Calculated properties

When Ru₈Ga (I4/mmm) (with the lattice vectors of Cu₈Ga) is calculated with HSEsol, the density of states within about 0.2 eV of the Fermi energy is 0.479 states/eV per atom. When Sr3As2O4Te2 (R-3m) is calculated with HISS+SOC, the calculated lowest direct bandgap is 2.335 eV. When InSb (Cmcm) (shear strain of +4.5% between the [010] and [100] directions) is calculated with MACE-MPA-0 (machine-learned potential), the E(ε) − E(0) is 2.447 meV atom⁻¹ and the shear component of the stress tensor is 0.583 GPa. When NbC (P6₃/mmc) is calculated with PET-MAD-S 1.6 (machine-learned potential), the mean atomic volume is 11.3 Å^3/atom. Experimentally, NbC (Fm-3m) has a volume of 11.16 Å³/atom (diffraction). We ran HSE06 on CaNiCl₄ (I4/mcm) and found that its calculated lowest direct bandgap is 3.111 eV. When Pd₂CuAl₄ (R3̄m) is calculated with SevenNet-0 (machine-learned potential), the formation energy per atom is -0.63 eV per atom. We ran PET-OMat-S (machine-learned potential) on MnPd₅ (Amm2) and found that its mean atomic volume is 15.2 Å^3/atom. We ran SevenNet-0 (machine-learned potential) on BaCu₂AlS₄ (I4̄2m) and found that its stiffness matrix element C44 is 17.89 GPa, its Hill-averaged Poisson ratio is 0.352, its longitudinal acoustic velocity (polycrystalline average) is 4.318 km/s, its polycrystalline transverse sound velocity is 2.064 km/s and its Debye characteristic temperature from elastic data is 248.4 K. When Sc6Zn7 (R-3m) is calculated with PBEsol (remark: without LO-TO splitting), the highest-frequency Γ mode without LO–TO splitting is 241 cm^-1. We ran r2SCAN+rVV10 on SnZrMoSe6 (P3m1) and found that its theoretical density is 5.990 g/cm³, its average nearest-neighbor distance is 2.647 angstrom, its unit-cell edge length a is 3.677 angstrom, its c is 18.46 angstrom and its average nearest-neighbor distance at the 6-coordinate Sn site is 2.673 angstrom. When Rh2B3 (P63/mmc) is calculated with r2SCAN, the formation energy per atom is -0.15 eV per atom. When Al₃B₄N₆As (R3m) (+1.6% biaxial strain parallel to (0001)) is calculated with TPSS, the mean atomic volume is 9.3 Å^3/atom. We ran r2SCAN+rVV10 on TaRh (P4/nmm) (remark: doubtful) and found that its avg. Fermi velocity v_F is 3.922 10⁵ m/s. We ran rVV10 on C₆H₉TlF₃NO (P2₁/c) (remark: doubtful) and found that its direction-averaged hole mass m_h (harmonic mean) is 6.095 m_0. We ran r2SCAN-L on La2Pt3Pd4 (Fmmm) (remark: doubtful: it includes the strain energy of another functional's geometry) and found that its formation energy per atom is -0.81 eV per atom. We ran HSE12s on MgCuSTe (P4/mmm) and found that its density of states within about 0.2 eV of the Fermi energy is 0.314 states/eV per atom and its avg. Fermi velocity v_F is 5.559 10⁵ m/s. When D03 Fe₃Al (+1% biaxial strain parallel to (111)) is calculated with PBEsol, the calculated bandgap is 0.00 eV. Experimentally, unstrained Fe3Al (Fm-3m) has a band gap of 0 eV (metallic, no gap). We ran r2SCAN on Co₆PtGe₄ (P3m1) (+3% (0001) biaxial strain, out-of-plane dimension fixed) (remark: doubtful) and found that its E(ε) − E(0) is 26.24 meV atom⁻¹ and its mean in-plane stress σ_∥ (positive = tensile) is 9.571 GPa. When Ir₃Ni₃Cu (Cm) is calculated with r2SCAN, the mean atomic volume is 12.4 Å^3/atom. When In₃Ga₄BSb₈ (P3m1) (under uniaxial strain of -1.2% in the [112̄0] direction) is calculated with r2SCAN, the mean atomic volume is 29.7 Å^3/atom. We ran HSE06 on RhPtNiGa (F-43m) (+2.25% biaxial strain in the (110) plane) and found that its calculated bandgap is 0.00 eV. We ran PBEsol on FeRhPt (P4/nmm) and found that its density of states within about 0.2 eV of the Fermi energy is 1.092 states/eV per atom, its spin polarization near the Fermi level is 12.09 %, its max. atomic spin moment m_s is 2.653 μ_B, its magnetocrystalline anisotropy energy (positive for an easy axis) is 0.162 meV atom⁻¹, its K_MCA (> 0 for an easy axis) is 1.946 MJ/m³ and its orbital part of the moment on the most strongly magnetic element is 0.059 μ_B. We ran PBEsol on MnPtAg₂ (P4/mmm) (under 2.5 GPa) and found that its mean atomic volume is 15.3 Å^3/atom. When Mg₄Ag₂Au₄InGa (P2/m) is calculated with PET-OMat-S (machine-learned potential), the mean atomic volume is 18.4 Å^3/atom.